First-principles data

Task: estimate the r²SCAN result for TiW3Zr2C6 in P4mm (+1% biaxial strain in the (100) plane).
Answer: volume 11.3 Å³ per atom

Task: estimate the r²SCAN result for Cu7Rh in P-6m2 (at 7.5 GPa).
Answer: volume 12.5 Å³ per atom

Task: estimate the GGA-PBEsol result for Ni2MgO3 in Immm.
Answer: volume 9.0 Å³ per atom

Task: estimate the PET-OMat-S (machine-learned potential) result for SrVSbO6 in P-1 (P-1 order with 67% unlike pairs).
Answer: volume 14.5 Å³ per atom

Q: What does PET-OMat-S (machine-learned potential) give for NiFe2Se4 in C2/m?
A: The volume is 16.6 Å³ per atom.

Q: What does MACE-MPA-0+D3(BJ) (machine-learned potential) give for C3H6NSb in C2/c (at 1 GPa) (remark: doubtful: it relaxed to a cell whose proportions differ from the given one's by over 8%)?
A: The volume is 11.6 Å³ per atom.
Experiment gives C3H6NSb (C2/c) at ambient pressure a volume of 12.48 Å³/atom (173 K, diffraction).

Q: What does r²SCAN give for CoLa in Cmcm?
A: The volume is 22.9 Å³ per atom.

Task: estimate the rVV10 result for La2SeO5 in Aem2.
Answer: volume 17.0 Å³ per atom